| formula | symmetry | case | method | remark | calculated direct band gap [eV] | observed |
|---|---|---|---|---|---|---|
| In3Se2S | - | nanosheet, +1.5% biaxial strain in its plane | PBEsol+D3(BJ) | - | 1.349 | - |
| trigonal hafnium zirconium tin sulfide HfZrSnS6 | #156 | +1% biaxial strain in the (0001) plane | optB88-vdW | - | 1.345 | - |
| CdZn5S6 | Cm | +2.4% biaxial strain in the (100) plane, other dimensions held | PW91 | - | 1.741 | - |
| monoclinic hafnium tin oxide HfSnO4 | #14 | +2% uniaxial strain along [001] | HSE06@PBE | - | 4.302 | - |
| La5YO9 | R3 | - | HSE | - | 5.510 | - |
| trigonal Ba2OSe | #156 | on the lattice of Ba2OTe | GGA-PBE | - | 1.831 | - |
| zinc-blende BP | F-43m | - | GW (G0W0@PBE) | - | 4.333 | BP (F-43m): smallest direct gap = 4.25 eV (film, photo- and electroreflectance) |
| cubic Ge3N4 | #220 | - | HSE06@PBE | - | 3.362 | - |
| tetragonal titanium tin oxide TiSnO4 | #119 | - | GW (G0W0@PBE) | - | 4.285 | - |
| tetragonal lutetium tantalum oxide LuTaO4 | #115 | - | PBE0@PBE | - | 5.638 | - |
| Al4P2BiSb | Pmm2 | +2.4% uniaxial strain along [010] | PBE0 | - | 1.431 | - |
| tetragonal CsSnClIBr | #123 | -2.4% uniaxial strain along [100] | GGA-PBEsol | doubtful: the gap is so narrow that the bands may be crossed or inverted | 0.027 | - |
| CuPt-ordered Ga0.5Al0.5As | #160 | - | PBE0@PBE | doubtful: differences from other cells or methods may come from unequal k-meshes, smearings or other settings | 2.006 | - |
| rhombohedral ordered Mg0.5Zn0.5Si0.5Ge0.5O3 | #146 | -1.5% biaxial strain in the (0001) plane | HSE | - | 5.540 | - |
| hexagonal BN | #194 | started as NiAs type | PBE0@PBE | - | 7.225 | BN (hexagonal (layered), P63/mmc): smallest direct gap = 6.42 eV (film, 300 K, photocurrent excitation spectroscopy) |
| monoclinic Ge2Sb2S5 | #8 | +2% biaxial strain in the (001) plane | GGA-PBEsol | doubtful: the cells may differ in a second way, such as a distortion that only some of them made, so their differences needn't come from the stated change | 0.286 | - |